At the LDA level, Sn4S6TeSe in Pm (remark: doubtful: it includes the strain energy of another functional's geometry) shows an energy of formation of -0.39 eV/atom.
According to LDA, Sr2TiNbO6 in P4/mmm (remark: doubtful: it includes the strain energy of another functional's geometry) has an energy of formation of -3.38 eV/atom.
According to SCAN, Ta2VNbO10 in Amm2 (remark: doubtful: it includes the strain energy of another functional's geometry) has an energy of formation of -2.81 eV/atom.
Experimentally, LiAlO2 (P41212) has a formation enthalpy of -1188.7 kJ/mol (γ, 298.15 K, solution calorimetry). According to revTPSS, tetragonal gamma-lithium metaaluminate (remark: doubtful: it includes the strain energy of another functional's geometry) has an energy of formation of -2.75 eV/atom.
At the TPSS level, ordered Ge0.75Si0.25 in P6_3mc (remark: doubtful: it includes the strain energy of another functional's geometry) shows an energy of formation of 0.03 eV/atom.
According to PET-MAD-S 1.6 (machine-learned potential), Zr2AlP in Pmn21 has an energy of formation of -1.00 eV/atom.
Experiment gives ZrTe2 (P-3m1) a formation enthalpy of -294.1 kJ/mol (powder, 298.15 K, fluorine combustion calorimetry). At the LDA level, zirconium(IV) telluride in P-3m1 shows an energy of formation of -0.90 eV/atom.
According to SevenNet-0 (machine-learned potential), SrHfSi3O9 in P-6c2 has an energy of formation of -3.10 eV/atom.